Calculated properties

Q: What does r²SCAN+U fit to orders give for 1T-MnO2 [P-3m1] (transition: Curie)?
A: The Curie-Weiss temperature from energy mapping is 150 K, the spin-wave bandwidth from exchange constants fitted to magnetic orderings is 42 meV and the spin wave stiffness coefficient from exchange constants fitted to spin configurations is 14 meV Å².
Experiment gives MnO2 (phase not stated) a Curie-Weiss temperature of -480 K.

Task: estimate the r²SCAN fit to orders result for GdZnPO [R-3m] (transition: Néel).
Answer: Curie-Weiss temperature from energy mapping -28 K
In the lab, it shows a Curie-Weiss temperature of -12 K (give or take 1, from the magnetic susceptibility, on a single crystal).

Task: estimate the r²SCAN+U fit to orders result for O4TiW [I4_1md, No. 109] (transition: Curie).
Answer: Curie-Weiss temperature from energy mapping 228 K and spin-wave bandwidth from exchange constants fitted to magnetic orderings 139 meV

Task: estimate the r²SCAN+U+rVV10 fit to orders result for Br2Cl7Fe2Rb3 [C2/m, No. 12] (transition: Néel).
Answer: Curie-Weiss temperature from energy mapping -427 K, spin-wave bandwidth from exchange constants fitted to magnetic orderings 33 meV and spin-wave velocity (total-energy mapping) 14.9 km/s

Task: estimate the r²SCAN+U fit to orders result for Ca4FeO5 [Cm, No. 8] (transition: Curie).
Answer: Curie-Weiss temperature from energy mapping 16 K

Task: estimate the r²SCAN fit to orders result for BaFe2O2S2 [Pmna, No. 53] (transition: Néel).
Answer: Curie-Weiss temperature from energy mapping -2347 K, spin-wave bandwidth from exchange constants fitted to magnetic orderings 303 meV and spin-wave velocity (total-energy mapping) 96.3 km/s

Task: estimate the r²SCAN+U fit to orders result for WMoF6 [P4/mmm] (transition: Néel).
Answer: Curie-Weiss temperature from energy mapping -397 K, spin-wave bandwidth from exchange constants fitted to magnetic orderings 82 meV and spin-wave velocity (total-energy mapping) 25.0 km/s

Task: estimate the r²SCAN fit to orders result for AsMn2NaSe [I4mm, No. 107] (transition: Néel).
Answer: Curie-Weiss temperature from energy mapping -2426 K

Q: What does r²SCAN+U fit to orders give for Co2F7K [C2/m, No. 12] (transition: Néel)?
A: The Curie-Weiss temperature from energy mapping is -276 K.

Task: estimate the r²SCAN+U+rVV10 fit to orders result for CoCu2I4 [P-42m, No. 111] (transition: Néel).
Answer: Curie-Weiss temperature from energy mapping -47 K and spin-wave bandwidth from exchange constants fitted to magnetic orderings 5 meV

Task: estimate the r²SCAN+U fit to orders result for Fe2O5P [C2/c, No. 15] (transition: Néel).
Answer: Curie-Weiss temperature from energy mapping 122 K

Q: What does r²SCAN+U fit to orders give for NaFe2OF5 [Imm2] (transition: Néel)?
A: The Curie-Weiss temperature from energy mapping is -976 K, the spin-wave bandwidth from exchange constants fitted to magnetic orderings is 89 meV and the spin-wave velocity (total-energy mapping) is 29.5 km/s.

Task: estimate the r²SCAN+U fit to orders result for CsFeO2 [P4_12_12, No. 92] (transition: Néel).
Answer: Curie-Weiss temperature from energy mapping -1511 K, spin-wave bandwidth from exchange constants fitted to magnetic orderings 142 meV and spin-wave velocity (total-energy mapping) 45.7 km/s

Q: What does r²SCAN+rVV10 fit to orders give for As2Mn4Te [R-3m, No. 166] (transition: Néel)?
A: The Curie-Weiss temperature from energy mapping is -1525 K, the spin-wave bandwidth from exchange constants fitted to magnetic orderings is 122 meV and the spin-wave velocity (total-energy mapping) is 24.4 km/s.

Q: What does r²SCAN+U+rVV10 fit to orders give for MnCl2 [Pnnm] (transition: Néel)?
A: The Curie-Weiss temperature from energy mapping is -127 K, the spin-wave bandwidth from exchange constants fitted to magnetic orderings is 16 meV and the spin-wave velocity (total-energy mapping) is 6.0 km/s.
As measured, MnCl2 (phase not stated) has a Curie-Weiss temperature of 3 K (2 to 800 K).

Q: What does r²SCAN+U fit to orders give for Cs2F6MgMn [P4/mmm, No. 123] (transition: Néel)?
A: The Curie-Weiss temperature from energy mapping is -29 K, the spin-wave bandwidth from exchange constants fitted to magnetic orderings is 3 meV and the spin-wave velocity (total-energy mapping) is 1.9 km/s.